DFT results

[PET-MAD-S 1.6 (machine-learned potential)] tetragonal In3AuBa (space group I4mm): C44 = 30.47 GPa, isotropic Poisson ratio (VRH) = 0.315, longitudinal acoustic velocity (polycrystalline average) = 3.184 km/s, shear sound speed (polycrystalline) = 1.656 km/s, θD from the mean sound velocity = 182.1 K
[MACE-MPA-0+D3(BJ) (machine-learned potential)] trigonal ZrSn2S4Se2 (space group P3m1): C44 = 10.22 GPa, isotropic Poisson ratio (VRH) = 0.247
[PET-OMat-S (machine-learned potential)] tetragonal In5N4Sb (space group I-4): C44 = 53.91 GPa, isotropic Poisson ratio (VRH) = 0.315, Vickers hardness (empirical model) = 5.687 GPa, longitudinal acoustic velocity (polycrystalline average) = 4.606 km/s, shear sound speed (polycrystalline) = 2.392 km/s, θD from the mean sound velocity = 298.9 K
[SevenNet-l3i5 (machine-learned potential)] rhombohedral InBSb2 (space group R3m): C44 = 1.14 GPa, isotropic Poisson ratio (VRH) = 0.419
[MACE-MPA-0 (machine-learned potential)] tetragonal Mg2GeO4 (space group I-42m): C44 = 44.58 GPa, isotropic Poisson ratio (VRH) = 0.333, longitudinal acoustic velocity (polycrystalline average) = 6.067 km/s, shear sound speed (polycrystalline) = 3.038 km/s, θD from the mean sound velocity = 422.3 K [measured: Mg2GeO4 (Pnma): longitudinal speed of sound 7.4 km/s (polycrystal, 98.3% dense, 293 K, ultrasonic); Mg2GeO4 (olivine structure, Pnma): transverse speed of sound 4.4 km/s (polycrystal, bulk density 4.028 g/cm3)]
[MACE-MPA-0 (machine-learned potential)] hexagonal InV2N (space group P63/mmc): C44 = 33.58 GPa, isotropic Poisson ratio (VRH) = 0.299, longitudinal acoustic velocity (polycrystalline average) = 4.917 km/s, shear sound speed (polycrystalline) = 2.631 km/s, θD from the mean sound velocity = 373.0 K
[PET-OMat-S (machine-learned potential)] tetragonal Al4Ga3Sr (space group P4/mmm): C44 = 40.07 GPa, isotropic Poisson ratio (VRH) = 0.289, longitudinal acoustic velocity (polycrystalline average) = 4.806 km/s, shear sound speed (polycrystalline) = 2.620 km/s, θD from the mean sound velocity = 316.3 K
[PET-OMat-S (machine-learned potential)] trigonal V2Zr3CN4 (space group P3m1): C44 = 80.84 GPa, isotropic Poisson ratio (VRH) = 0.282, longitudinal acoustic velocity (polycrystalline average) = 7.789 km/s, shear sound speed (polycrystalline) = 4.291 km/s, θD from the mean sound velocity = 640.0 K